Computed values

Crystal; Space group; System; Functional; Remark; Result; measured
rock-salt ScS; -; +2% (111) biaxial strain; DFT-PBE; -; "electronic DOS in a window of about ±0.2 eV centered on the Fermi energy 0.504 states/eV per atom; avg. Fermi velocity v_F 7.424 10⁵ m/s; directionally averaged bare plasma frequency 6.618 eV; in-plane Drude plasma frequency 6.586 eV; Drude plasma energy ħω_p along the c axis 6.681 eV; directionally averaged resistivity–mean free path product 8.853 10⁻¹⁶ Ω m²"; -
NbMoRuC; P-6m2; -; r2SCAN+SOC; -; electronic DOS in a window of about ±0.2 eV centered on the Fermi energy 0.582 states/eV per atom; -
3C-SiC; -; ε_[001] = +2%, uniaxial; PET-OMAD-S (machine-learned potential); -; volume 10.4 Å3/atom; unstrained SiC (F-43m): volume 10.35 Å³/atom (diffraction)
AlB2-type YB2; -; -3.6% (0001) biaxial strain; DFT-PBEsol; -; "electronic DOS in a window of about ±0.2 eV centered on the Fermi energy 0.390 states/eV per atom; avg. Fermi velocity v_F 5.691 10⁵ m/s; directionally averaged bare plasma frequency 5.694 eV; in-plane Drude plasma frequency 6.064 eV; Drude plasma energy ħω_p along the c axis 4.869 eV; directionally averaged resistivity–mean free path product 9.687 10⁻¹⁶ Ω m²"; -
AuIn2; Fm-3m; -; PET-OMat-S (machine-learned potential); -; E_form -0.26 eV/atom; formation enthalpy -18 kcal/mol (298.15 K)
CaTa2O6; P-31m; -; WC; doubtful: it includes the strain energy of another functional's geometry; E_form -3.02 eV/atom; -
L12 PdCu3; Pm-3m; +1.6% (001) biaxial strain; CHGNet 0.3.0 (machine-learned potential); -; volume 12.9 Å3/atom; unstrained PdCu3 (Pm-3m): volume 12.56 Å³/atom (diffraction)
Ag; Fm-3m; +3% [110]/[001] shear strain; DFT (r2SCAN); doubtful; energy difference ΔE with respect to the unstrained lattice 0.789 meV/atom; -
cubic CdTe; -; ε_[001] = +3%, uniaxial; DFT-PBEsol; -; "harmonic average of the effective mass of holes over crystal directions 0.126 m0; modulus of rigidity (Hill average) 14.07 GPa; VRH Young's modulus 37.83 GPa; energy difference ΔE with respect to the unstrained lattice 2.373 meV/atom; uniaxial stress (+ tensile, − compressive) 0.779 GPa"; "unstrained CdTe (F-43m): shear modulus 14.2 GPa; unstrained CdTe (zincblende, F-43m): hole mass 0.66 m_e, Young's modulus 37 GPa"
2H-ZnS; -; initial structure: wurtzite; DFT (LDA); -; energy difference ΔE with respect to the zincblende phase 3.34 meV/atom; -
Hf2CN; P4/mmm; -; PET-OMAD-S (machine-learned potential); without LO-TO splitting; highest phonon wavenumber at q = 0 (without LO–TO splitting) 564 cm⁻¹; -
tetragonal YC2; I4/mmm; -; DFT (r2SCAN); -; "basal-plane ρλ 12.57 10⁻¹⁶ Ω m²; ρλ figure of merit for c-axis transport 8.155 10⁻¹⁶ Ω m²"; -
ordered Cd0.5Hg0.5S; P3m1; -; PET-OMAD-S (machine-learned potential); -; minimum optical phonon frequency ω_min at the Γ point (imaginary modes negative) 28.88 cm⁻¹; -
Ba2AsCl; R-3m; -; DFT-PBEsol; -; E_form -1.73 eV/atom; -
A15 Mo3Al; Pm-3n; in the Mo3Si lattice; DFT (LDA); doubtful; electronic DOS in a window of about ±0.2 eV centered on the Fermi energy 0.367 states/eV per atom; -
HfSe2; P21/c; -; DFT-PBEsol; without LO-TO splitting; highest phonon wavenumber at q = 0 (without LO–TO splitting) 243 cm⁻¹; -